MnNF (Pmn2₁, No. 31), at p = 8 GPa; r2SCAN; maximum distance from N to its first-shell neighbors 1.815 Å; volume strain εV -4.604 %
C₃H₅N₃O₄ (Cc, No. 9); r²SCAN+D3(BJ); cell length b 17.30 Å; lattice constant c 8.987 Å; mass density 1.784 g/cm^3; mean NN distance 1.125 Å; conventional-cell β 90.19 °; minimum first-shell distance around H 1.023 Å [measured: a = 3.622, b = 17.385, c = 9.026 Å (single crystal, 173 K, single-crystal X-ray diffraction, on the paper's own axes)]
Cr₃W₆Mo₂ (C2/m, No. 12); PBEsol; softest optical mode frequency at q = 0 (negative if unstable) 62.98 1/cm
Rh₃Ni₅ (Cmmm, No. 65); PBEsol; average volume per atom 11.6 Å³ per atom
PbCdF4 (C2/m), on the lattice of PbCuF4; HSE06+BSE; exciton binding energy (lowest direct state) 0.860 eV; lowest bright exciton energy 4.273 eV; refractive index at 589 nm including excitonic effects 1.894
Co₃PtCu₃ (R3m, No. 160); SevenNet-l3i5 (machine-learned potential); heat of formation 0.12 eV per atom
Nb₂SSeTe₂ (P3m1, No. 156), 20% unlike-species pairs, P3m1 ordering; optPBE-vdW; electronic density of states near the Fermi level (within about 0.4 eV) 0.747 states/eV per atom
TaRh (P4/nmm, No. 129); PBEsol+SOC; electronic density of states near the Fermi level (within about 0.2 eV) 0.901 states/eV per atom
SiN (Pnnm), at 8 GPa; PBEsol; shear sound speed (polycrystalline) 5.266 km s⁻¹; Debye temperature from elastic constants 761.9 K
KNaCu2S2 (Pmma), Cm order with 57% unlike pairs; PBEsol (remark: doubtful: it relaxed to a cell whose proportions differ from the given one's by over 8%); heat of formation -0.68 eV per atom
Mg₄Pd₃Cd (R-3m, No. 166); PET-OMat-S (machine-learned potential); C44 22.36 GPa; Poisson's ratio νH in the Hill approximation 0.359; polycrystalline P-wave velocity 4.181 km s⁻¹; shear sound speed (polycrystalline) 1.962 km s⁻¹; Debye temperature from elastic constants 254.3 K
Ti₂Pd₃Au₄ (C2/m, No. 12), in the unit cell of Hf₂Pd₃Au₄; r2SCAN; electronic density of states near the Fermi level (within about 0.2 eV) 0.460 states/eV per atom
LaFe₂Zn₂C (P4/mmm, No. 123); PBEsol; electronic density of states near the Fermi level (within about 0.2 eV) 0.759 states/eV per atom; spin polarization P close to the Fermi level -14.21 %; maximum spin magnetic moment on a single atom 0.119 μB
alpha′-CoFe, +1.6% uniaxial deformation along [001]; rVV10; electronic density of states near the Fermi level (within about 0.2 eV) 0.814 states/eV per atom; average vF 3.669 10⁵ m/s; spin polarization P close to the Fermi level -60.88 %; maximum spin magnetic moment on a single atom 2.787 μB; MAE (positive for easy axis) 0.025 meV per atom; magnetocrystalline anisotropy energy per unit volume (positive values favor an easy axis) 0.345 MJ/m³ [measured: unstrained Fe0.5Co0.5 (alloy): magnetic anisotropy constant = -0.0068 MJ/m³ (293 K, K1); unstrained CoFe (Pm-3m): ordered moment = 2.9 μB (for Fe, ordered alloy, neutron diffraction and magnetometer)]
K₂TcF₆ (potassium hexafluorotechnetate(IV)) (P-3m1, No. 164), in the unit cell of Ag₂TcF₆; PBEsol (remark: doubtful: the average over energy may be far from the value at the Fermi level itself, and can even change the other way); electronic density of states near the Fermi level (within about 0.2 eV) 1.614 states/eV per atom
DyZnAl (P-62m, No. 189); PBEsol; mass density 7.160 g/cm^3; mean NN distance 2.773 Å; a-axis lattice constant 6.998 Å; lattice constant c 4.181 Å; average Dy-site bond length (15 nearest neighbors) 3.256 Å
VNO2F6 (Cmmm); rev-vdW-DF2; average volume per atom 12.5 Å³ per atom
TiRh6Al5 (Cmmm); r2SCAN; average volume per atom 13.5 Å³ per atom
InSiGe₂C₃N (Pm, No. 6); r2SCAN; electron effective mass m* 0.35 m_0
VIrGe (P-42m, No. 111); PBEsol; incompressibility 195 GPa
Ru₂CoPtNi₂ (P4mm, No. 99); PET-OMat-S (machine-learned potential); Voigt–Reuss–Hill shear modulus 111.6 GPa; Hill-averaged Young's modulus 286.3 GPa; C11 388.1 GPa; C12 105.5 GPa; C13 171.4 GPa; C33 301.9 GPa
ZrNiGe₄ (P4/mmm, No. 123), ε_biax = +2% in the (001) plane; LDA; electronic density of states near the Fermi level (within about 0.2 eV) 0.445 states/eV per atom
Ti₆O (P-31m, No. 162); PET-OMat-S (machine-learned potential); average volume per atom 15.4 Å³ per atom [measured: volume = 15.43 Å³/atom (diffraction)]
Lu₂Sc₆SbAs₇ (Imm2, No. 44); SevenNet-l3i5 (machine-learned potential); Voigt–Reuss–Hill shear modulus 38.11 GPa; Hill-averaged Young's modulus 98.09 GPa; Poisson's ratio νH in the Hill approximation 0.287; polycrystalline P-wave velocity 4.620 km s⁻¹; shear sound speed (polycrystalline) 2.526 km s⁻¹; Debye temperature from elastic constants 299.3 K